First-principles data

Measurements on MnSi (P213) find a formation enthalpy of -60 kJ/mol. At the GGA-PBE level, B20 MnSi (remark: doubtful: it includes the strain energy of another functional's geometry) shows a formation energy of -0.5 eV/atom.

At the LDA (VWN) level, LaYO3 (P3m1) shows a theoretical smallest direct gap of 4.295 eV.

At the GGA-PBEsol level, MgZnO₂ (No. 8) (+2% (010) biaxial strain) shows a longest distance from O to its first shell of neighbours of 2.005 Å and a strain normal to the (010) plane of -1.976 %.

According to r²SCAN, HfGeO₄ (No. 115) (remark: doubtful) has a hole mass (harmonic mean over directions) of 1.629 m_e.

According to RPBE, W₂Mg₃ (No. 69) has a theoretical band gap of 0.0 eV.

At the PBE+D4 level, wurtzite AlP (No. 186) shows a volume of 20 Å³/atom.

Experiment gives InSbNi2O6 (R3) an ordered moment of 1.89 μB (for Ni, at 1.7 K, by neutron diffraction, on a powder). According to HSEsol, InSbNi₂O₆ (No. 146) has a theoretical smallest direct gap of 2.560 eV and a largest spin moment on one atom of 1.678 μB.

At the GGA-PBE level, a sheet of InSe shows a theoretical band gap of 1.4 eV.

According to HSEsol, Ba₂ZrTiO₆ (No. 38) (-1% (100) biaxial strain) has a theoretical smallest direct gap of 4.557 eV.

At the LDA level, Ga₂TeSe (No. 160) (+2% (0001) biaxial strain) (remark: without LO-TO splitting) shows a highest zone-center phonon frequency of 294 cm-1.

At the GGA-PBE level, CdZn₆O₇ (No. 12) shows a formation energy of -1.2 eV/atom.

According to rev-vdW-DF2, Li4Mg (C2/m) (-3% biaxial strain in the (001) plane) has a volume of 20 Å³/atom.